First-principles data

SevenNet-l3i5 (machine-learned potential) predicts that Nb2BiKO6 (P4/mmm) has a shear modulus (VRH average) of 37.17 GPa, a VRH Young's modulus of 103.3 GPa, an elastic tensor component C11 of 277.3 GPa, an elastic tensor component C12 of 101.3 GPa, an elastic tensor component C13 of 83.85 GPa and an elastic tensor component C33 of 303.2 GPa.
PBE predicts that rutile GeO2 has a wavenumber of the lowest-lying optical phonon at the Brillouin zone centre (negative if imaginary) of 151.2 cm-1.
PET-OMAD-S (machine-learned potential) gives Ga3CdZn2Sc3O12 (Cm) (uniaxial ε_[010] = -3%, ε⊥ = 0) a strain energy of 8.328 meV per atom and a σ (uniaxial, tension positive) of -7.897 GPa.
GLLB-SC gives wurtzite InP (P63mc) (at p = 1.5 GPa) a calculated energy band gap of 1.43 eV. Experiment gives InP (P63mc) a band gap of 1.42 eV (nanostructure, 300 K, photoluminescence).